Simulation summary

compound; symmetry; system; method; result; measured
GaHgSbTe; No. 31; -; r2SCAN+rVV10; volume 31 Å³/atom; -
Ba₂O₆TeZn; No. 225; -; HSE06; calculated E_g 2.6 eV; Ba2O6TeZn (12-layer polytype, R-3m): band gap 3.52 eV (powder, UV-visible absorption)
(101) Cu₂In₂STe₃ surface; No. 5; -; r2SCAN+rVV10; γ_surf 0.5 J m-2; -
(210) GeInPd₄ surface; No. 62; -; r2SCAN; WF 4.7 eV; -
weberite-type O₇TaY₃; No. 20; -; r2SCAN, of the electrons alone, at long wavelengths; "optical birefringence 0.035; refractive index (RI) 2.047"; -
BaTiTeO6; P312; -; Boltzmann equation in r2SCAN; "relative coherence contribution to the lattice thermal conductivity at 300 K (BTE, r2SCAN) 3.48 %; anisotropy factor κ_lat(max)/κ_lat(min) at T = 300 K from the BTE with the r2SCAN meta-GGA 1.71; lowest directional κ_L at 300 K (r2SCAN, phonon BTE) 3.42 W/mK; r2SCAN BTE mode-averaged phonon linewidth normalized by frequency at 300 K 1.69 %; Tr(κ_L)/3 (r2SCAN, T = 300 K) 5.05 W/mK"; -
Ni6ZnSn; Fm-3m; -; r2SCAN, from the optical spectrum; free-carrier plasma frequency ω_p 3.74 eV; -
two-layer pseudowollastonite (CaO₃Si); No. 15; -; r2SCAN+rVV10; "volumetric mass density 2.96 g/cm^3; energy relative to competing phases 16 meV per atom; atomisation energy per atom 6.42 eV per atom"; density 2.9 g/cm³ (pseudowollastonite)
Ag₃P₂Rb₃; No. 166; temperature: 600, doping: 19; r2SCAN's bands with HSE06's correction to the gap (with spin-orbit coupling); calculated CBM − VBM energy difference with spin-orbit interaction (negative for overlap) 1.97 eV; -
In₂LaPd₂; No. 11; -; r2SCAN; "G-modulus 14 GPa; Young's modulus (Y) 40 GPa"; -
andalusite (Al₂O₅Si); -; -; r2SCAN; total magnetic moment per atom 0.0 μB per atom; -
Zr4N5; I4/m; -; PBEsol; ρ(300 K) for 8 nm × 8 nm wire 68.0 μΩ cm; -
CeI₂Te₂; No. 12; -; r2SCAN+rVV10; incompressibility 9 GPa; -
Mg₆SSe₅; No. 12; -; Boltzmann equation in r2SCAN; "anisotropy factor κ_lat(max)/κ_lat(min) at T = 300 K from the BTE with the r2SCAN meta-GGA 1.31; lowest directional κ_L at 300 K (r2SCAN, phonon BTE) 4.15 W/mK; r2SCAN BTE mode-averaged phonon linewidth normalized by frequency at 300 K 3.20 %; orientation-averaged phonon thermal conductivity at 300 K from r²SCAN Boltzmann transport calculations 4.78 W/mK"; -
In2Ti5N3; R-3m; -; r2SCAN; "volumetric mass density 6.37 g/cm^3; energy relative to competing phases 12 meV per atom; atomisation energy per atom 5.61 eV per atom; DOS at E_F 0.59 per eV per atom"; -
Rb2AgTaS4; Fddd; -; HSEsol; "optical dielectric constant 3.73; frequency of the softest optical mode at the Brillouin-zone center -13 cm-1; maximum phonon frequency ω_max at Γ (with NAC) 441 cm-1"; -